Calculated properties

Task: estimate the PBEsol result for Ge1 Sb1 Sn2 (Cm).
Answer: density of states within about 0.2 eV of the Fermi level 0.449 states/eV per atom and mean Fermi velocity 9.380 10⁵ m/s

Task: estimate the HSE06@PBE result for Au2 O4 Pb1 (I41/a).
Answer: calculated smallest direct gap 2.174 eV

Q: What does Stillinger-Weber (force field) give for Se1 Te3 Zn4 (I-42m)?
A: The lowest optical phonon at the zone centre (negative if imaginary) is 89.29 cm⁻¹.

Task: estimate the AM05 result for Cd3 Pb1 Se4 (Amm2) (remark: doubtful: the gap is so narrow that the bands may be inverted).
Answer: mean electron effective mass 0.18 electron masses

Q: What does PET-OMat-S (machine-learned potential) give for Ru1 Si2 (Fm-3m)?
A: The volume is 15.3 Å³ per atom.

Task: estimate the PBEsol result for Al1 Fe1 La2 O6 (R-3) (-0.8% biaxial strain in the (0001) plane).
Answer: volume 10.7 Å³ per atom

Q: What does PET-OMat-S (machine-learned potential) give for Zr2MoRu3Si3 (Amm2) (+2% uniaxial strain along [100])?
A: The energy relative to the unstrained cell is 2.934 meV/atom and the uniaxial stress, positive in tension is 3.043 GPa.

Task: estimate the r2SCAN result for Cl2 Cu1 Na1 (R-3m).
Answer: volume 18.8 Å³ per atom

Task: estimate the MACE-MPA-0 (machine-learned potential) result for orthorhombic tridymite (silicon(IV) oxide) (C2221).
Answer: volume 15.8 Å³ per atom
In the lab, it shows a volume of 15.08 Å³/atom (diffraction).

Q: What does LDA give for MgCdZn4S6 (R3m) (-0.5% biaxial strain in the (11-20) plane)?
A: The volume is 19.9 Å³ per atom.

Q: What does PET-MAD-S 1.6 (machine-learned potential) give for In1 N4 Sc2 Y1 (P2/m) (+0.5% uniaxial strain along [001])?
A: The volume is 12.5 Å³ per atom.

Task: estimate the r2SCAN result for Ge1 O3 Zr1 (Amm2).
Answer: calculated smallest direct gap 3.357 eV

Task: estimate the PBE+U result for trinickel tellurate (Ni3TeO6) (R3) (no spin) (remark: doubtful: it includes the strain energy of another functional's geometry).
Answer: energy relative to the ferromagnetic start 1563 meV per Ni atom

Q: What does PET-OMat-S (machine-learned potential) give for Au9 In2 Sn1 (P-3m1)?
A: The formation energy is -0.08 eV per atom.

Task: estimate the PBEsol result for Al1 Ga1 La2 O6 (I4/m).
Answer: volume 11.2 Å³ per atom

Task: estimate the PET-OMat-S (machine-learned potential) result for Fe1 Ni2 O6 Sb1 (R3) (+2% biaxial strain in the (0001) plane, other dimensions held).
Answer: energy relative to the unstrained cell 10.96 meV/atom and mean in-plane stress, positive in tension 7.717 GPa

Task: estimate the PBEsol result for Hf1 Se8 Sn3 (I-42m) (+0.75% biaxial strain in the (001) plane).
Answer: density of states within about 0.4 eV of the Fermi level 0.300 states/eV per atom, energy relative to the unstrained cell 1.079 meV/atom and mean in-plane stress, positive in tension 0.905 GPa

Q: What does PBEsol give for Co1 Ge1 Ni1 Si1 (P21/m)?
A: The density is 7.354 g/cm³, the mean distance to the nearest neighbour is 2.280 Å, the lattice constant a is 5.100 Å, the lattice constant b is 3.322 Å, the lattice constant c is 5.819 Å and the β of the conventional cell is 90.44 °.

Task: estimate the BLYP result for hafnium titanate (HfTiO4) (P-4m2) (remark: doubtful: it includes the strain energy of another functional's geometry).
Answer: formation energy -3.32 eV per atom
Experiment gives HfTiO4 (orthorhombic alpha-PbO2 type, disordered, Pbcn) a formation enthalpy of -3.513 eV/atom (powder, 298 K, oxide-melt solution calorimetry with tabulated oxide enthalpies).

Q: What does TPSS give for cubic perovskite lanthanum iron oxide (at 2 GPa)?
A: The density of states within about 0.2 eV of the Fermi level is 0.493 states/eV per atom, the spin polarisation near the Fermi level is -60.61 % and the largest spin moment on one atom is 2.554 μB.
In the lab, LaFeO3 (orthorhombic perovskite, Pnma) at ambient pressure shows an ordered moment of 3.9 μB (for Fe).

Task: estimate the PBE result for Bi1 K2 Nb1 O6 (Fm-3m) (at 2 GPa).
Answer: volume 13.8 Å³ per atom

Task: estimate the HSE06 result for KRbCd2O3 (R-3m) (at 3 GPa).
Answer: calculated band gap 0.20 eV

Q: What does PBEsol give for Gd1 In1 (Pm-3m)?
A: The mean Fermi velocity is 3.697 10⁵ m/s and the largest spin moment on one atom is 6.848 μB.

Task: estimate the PBE result for Ba1 Cl1 Ge2 Hf1 (Cc) (-2.4% uniaxial strain along [100]).
Answer: density of states within about 0.2 eV of the Fermi level 0.447 states/eV per atom, energy relative to the unstrained cell 2.630 meV/atom and uniaxial stress, positive in tension -1.133 GPa

Q: What does r2SCAN give for Bi1 Cd1 Li1 (P4/nmm) (remark: without LO-TO splitting)?
A: The highest zone-center phonon frequency is 298 cm⁻¹.

Q: What does rev-vdW-DF2 give for MoAs2 (I4/mmm)?
A: The density of states within about 0.2 eV of the Fermi level is 0.700 states/eV per atom and the mean Fermi velocity is 5.315 10⁵ m/s.

Q: What does PET-OMat-S (machine-learned potential) give for Mo3 Te3 Tl1 (P63/m) (+1.5% uniaxial strain along [11-20])?
A: The energy relative to the unstrained cell is 0.507 meV/atom and the uniaxial stress, positive in tension is 0.382 GPa.

Q: What does PBEsol give for a sheet of Mo1 Re1 S8 V2 (+4.5% uniaxial strain in its plane, at right angles to a shortest lattice vector)?
A: The work function is 5.87 eV.

Q: What does PBEsol give for Cd2As3I (C2/c) (+4.5% biaxial strain in the (001) plane)?
A: The longest distance from As to its first shell of neighbours is 2.736 Å and the strain normal to the (001) plane is -3.056 %.

Task: estimate the PBE result for Mo1 Ta1 (Cmmm).
Answer: density of states within about 0.2 eV of the Fermi level 0.720 states/eV per atom and mean Fermi velocity 6.540 10⁵ m/s

Q: What does HSE06+D3(BJ) give for Br4 K6 O1 (R-3c)?
A: The calculated band gap is 2.85 eV.

Q: What does LDA give for Y3AlO6 (R3) (remark: doubtful: it includes the strain energy of another functional's geometry)?
A: The formation energy is -3.70 eV per atom.